Computed values

According to GW (G₀W₀@PBE), cubic boron arsenide (F-43m) (-0.5% isotropic strain within the (001) plane) has a calculated band gap of 1.7 eV. In the lab, unstrained BAs (cubic (zinc blende), F-43m) shows a band gap of 1.82 eV (single crystal, 300 K, UV-visible absorption).
According to DFT-PBEsol, SnF2 (P42/mnm) (remark: without LO-TO splitting) has a highest zone-center phonon of 349 cm-1.
At the DFT-PBEsol level, YScSi2O7 (C2) (-1% uniaxial strain parallel to [100]) (remark: without LO-TO splitting) shows a highest zone-center phonon of 1070 cm-1.
At the WC+SOC level, ordered Sn0.5Ge0.5 (P3m1) (at the lattice parameters of InSn) (remark: doubtful) shows a density of states within about 0.2 eV of the Fermi level of 0.506 states/eV per atom and a mean Fermi velocity of 8.271 10⁵ m/s.